Volume: theory against experiment

Na4GeSe4·14H2O (C2): experiment: 10.98 Å³/atom (diffraction) | calculated: r2SCAN+rVV10 10.41 Å³/atom
NbSeCl3 (P2/c): experiment: 25.03 Å³/atom (293 K, diffraction) | calculated: r2SCAN+D4 25.43 Å³/atom; r2SCAN+rVV10 24.77 Å³/atom
C5H6ClN3O3 (P21/c): experiment: 10.85 Å³/atom (299 K, diffraction) | calculated: r2SCAN+rVV10 9.95 Å³/atom
anatase TiO2 (I41/amd): experiment: 11.17 Å³/atom (diffraction); 11.37 Å³/atom (298 K, diffraction); 12.01 Å³/atom (diffraction); 11.35 Å³/atom (298 K, diffraction) | calculated: PBEsol 11.35 Å³/atom; r2SCAN 11.4 Å³/atom; LDA 11.04 Å³/atom; PBE0 11.29 Å³/atom; HSE06 11.3 Å³/atom
K3Ga3As4 (Pnna): experiment: 25.83 Å³/atom (diffraction) | calculated: r2SCAN+rVV10 26.09 Å³/atom
type-a KCuF3: experiment: 13.48 Å³/atom (diffraction) | calculated: PBEsol 13.07 Å³/atom; PBE0 13.81 Å³/atom; r2SCAN 13.27 Å³/atom; LDA 12.04 Å³/atom; PBE 14.22 Å³/atom
NaLiTe (Pnma): experiment: 25.07 Å³/atom (diffraction) | calculated: PBE0 24.35 Å³/atom; r2SCAN 24.5 Å³/atom; HSE06 24.36 Å³/atom; LDA 22.81 Å³/atom; PBEsol 23.95 Å³/atom
PrAu2Si2 (I4/mmm): experiment: 18.87 Å³/atom (diffraction) | calculated: r2SCAN 19.2 Å³/atom; MACE-MPA-0 (machine-learned potential) 19.66 Å³/atom; PBEsol 18.51 Å³/atom; PBE 19.5 Å³/atom
Ho2Sb5 (P21/m): experiment: 27.37 Å³/atom (diffraction) | calculated: r2SCAN+rVV10 27.75 Å³/atom
BaAs2 (Pc): experiment: 28.99 Å³/atom (diffraction) | calculated: PBE 30.29 Å³/atom; r2SCAN 30.18 Å³/atom; r2SCAN+rVV10 29.43 Å³/atom
CaCu3V4O12 (Im-3): experiment: 9.66 Å³/atom (diffraction) | calculated: PET-OMat-S (machine-learned potential) 10.1 Å³/atom; r2SCAN 9.58 Å³/atom; PBE 9.8 Å³/atom
C18H14N4O2 (P-1): experiment: 9.73 Å³/atom (298 K, diffraction); 9.62 Å³/atom (293 K, diffraction) | calculated: r2SCAN+rVV10 8.99 Å³/atom
pyrochlore KOs2O6: experiment: 14.25 Å³/atom (diffraction) | calculated: r2SCAN 14.26 Å³/atom; MS2 14.28 Å³/atom; PBE 14.67 Å³/atom; PBEsol 14.28 Å³/atom; HSE06 14.21 Å³/atom
SrBi6O4(PO4)4 (P-1): experiment: 13.59 Å³/atom (293 K, diffraction) | calculated: r2SCAN 13.73 Å³/atom
Li2Ni3(P2O7)2 (P21/c): experiment: 10.59 Å³/atom (298 K, diffraction) | calculated: r2SCAN+U 10.68 Å³/atom
UOF4 (R3m): experiment: 15.56 Å³/atom (diffraction) | calculated: r2SCAN+rVV10 15.59 Å³/atom; r2SCAN 16.23 Å³/atom